trigonal Sc3InGa2N6 (No. 156), biaxially strained by -3.6% in the (0001) plane, cell otherwise fixed by r²SCAN (remark: without LO-TO splitting) → top optical phonon 743 cm⁻¹
Ge2SSe, sheet by WC (remark: without LO-TO splitting) → top optical phonon 307 cm⁻¹
rock-salt sodium bromide, [001] axis strained uniaxially by +3% by SevenNet-0 (machine-learned potential) (remark: without LO-TO splitting) → top optical phonon 128 cm⁻¹ [lab value: NaBr (Fm-3m): highest zone-centre phonon = 135 cm⁻¹ (film, far-infrared transmission)]
tetragonal TiRu2Al (No. 123), +3% strain along [001], no Poisson relaxation by SevenNet-0 (machine-learned potential) (remark: without LO-TO splitting) → top optical phonon 310 cm⁻¹
wurtzite aluminum antimonide by GGA-PBEsol (remark: without LO-TO splitting) → top optical phonon 320 cm⁻¹ [lab value: AlSb (F-43m): highest zone-centre phonon = 319 cm⁻¹ (infrared reststrahlen reflectivity)]
In3Ga3WO12 (R3) by PET-OMat-S (machine-learned potential) (remark: without LO-TO splitting) → top optical phonon 828 cm⁻¹
ZrNiSi4 (R-3m) by MACE-MPA-0 (machine-learned potential) (remark: without LO-TO splitting) → top optical phonon 370 cm⁻¹
beta-silicon nitride, initial space group P63/m by GGA-PBEsol (remark: without LO-TO splitting) → top optical phonon 1041 cm⁻¹ [lab value: highest zone-centre phonon = 1047 cm⁻¹ (Raman)]